Calculated properties

GaAgSSe (space group #24)
functional: PBEsol
cell volume per atom: 22.5 Å^3/atom

Cu2GaAlSe3S (space group P1)
functional: PBEsol
cell volume per atom: 20.5 Å^3/atom

Pd2Mo (space group #71)
functional: TM
cell volume per atom: 14.7 Å^3/atom

Ga5PAs4 (space group I-4)
functional: GFN1-xTB (tight binding)
cell volume per atom: 23.7 Å^3/atom

ZnSnCaSb2 (space group #36)
functional: HSE06
cell volume per atom: 28.0 Å^3/atom

rock-salt GaN (space group Fm-3m)
functional: GFN1-xTB (tight binding)
cell volume per atom: 11.0 Å^3/atom
experiment: GaN (P63mc): volume 11.52 Å³/atom (diffraction)

KNS3 (space group R3m)
functional: r2SCAN+SOC
cell volume per atom: 24.2 Å^3/atom

AlNiCo2 (space group #123), pressure: 3 GPa
functional: revTPSS
cell volume per atom: 10.9 Å^3/atom

Ca2RhCuGa (space group Imm2)
functional: HSE06
cell volume per atom: 21.1 Å^3/atom

Ta2CSn (space group #166)
functional: r²SCAN
cell volume per atom: 15.8 Å^3/atom

Rh7V (space group #225)
functional: OFR2
cell volume per atom: 13.4 Å^3/atom

Al5Ru (space group #164)
functional: HSE06
cell volume per atom: 15.5 Å^3/atom

CrV4 (space group #87)
functional: HSEsol
cell volume per atom: 12.3 Å^3/atom

cadmium diarsenide (space group #98), (001) in-plane biaxial strain of -2%
functional: LDA
cell volume per atom: 23.5 Å^3/atom

MnRu (space group #166)
functional: PBEsol
remark: not the ground state; doubtful
cell volume per atom: 12.0 Å^3/atom

GaInRbCsO4 (space group #82), pressure: 6 GPa
functional: PET-MAD-S 1.6 (machine-learned potential)
cell volume per atom: 17.0 Å^3/atom

GaInS3 (space group #194)
functional: r²SCAN
cell volume per atom: 21.2 Å^3/atom

K2TlVSe4 (space group I-42m), +1% uniaxial strain along [001]
functional: PET-OMat-S+D3(BJ) (machine-learned potential)
cell volume per atom: 29.5 Å^3/atom

TiBaP2S8 (space group #147)
functional: PBEsol
cell volume per atom: 21.1 Å^3/atom

Zn3HgSe4 (space group #215)
functional: r2SCAN-L
cell volume per atom: 24.6 Å^3/atom

Cs2Cd2SSe2 (space group C2/m)
functional: PBEsol
cell volume per atom: 32.5 Å^3/atom

Pb2LaNbO6 (space group I4/m)
functional: r2SCAN+rVV10
cell volume per atom: 15.2 Å^3/atom

1T-germanium ditelluride (space group #164)
functional: r2SCAN+rVV10
cell volume per atom: 27.2 Å^3/atom

Hg3Mg2Se3Te2 (space group #160), (0001) in-plane biaxial strain of +3%
functional: r²SCAN
cell volume per atom: 31.8 Å^3/atom